At the r2SCAN meta-GGA level, Ba₃Sn₂As₄ in P2/m, No. 10 shows a cell volume per atom of 33 Å^3/atom. Experimentally, Ba3Sn2As4 (P21/c) has a volume of 32.65 Å³/atom (diffraction). At the r2SCAN meta-GGA level, KAlBi in P4/nmm, No. 129 shows a cell volume per atom of 35 Å^3/atom. According to r2SCAN+U+rVV10, CrWF₇ in P1̄, No. 2 has a volumetric mass density of 5.18 g/cm^3 and an energy relative to the most stable decomposition products of 17 meV atom⁻¹. At the r2SCAN+rVV10 level, Ca5CAs2 in Pmc21 shows a volumetric mass density of 3.01 g/cm^3, an energy relative to the most stable decomposition products of 85 meV atom⁻¹ and an atomization energy per atom of 3.97 eV per atom. According to r2SCAN meta-GGA, V₂GaSn in P6̄m2, No. 187 has an E_form of -0.1 eV per atom. According to r2SCAN meta-GGA, WMn₃Al₄Si₄ in C2, No. 5 has a bulk modulus B_0 of 133 GPa. At the r2SCAN meta-GGA level, MnFeN₂ in I4̄2d, No. 122 shows an E_form of -0.3 eV per atom. At the r2SCAN meta-GGA level, PtHfIrO₆ in P4₂nm, No. 102 shows a volumetric mass density of 10.66 g/cm^3, an energy relative to the most stable decomposition products of 87 meV atom⁻¹ and an atomization energy per atom of 5.73 eV per atom.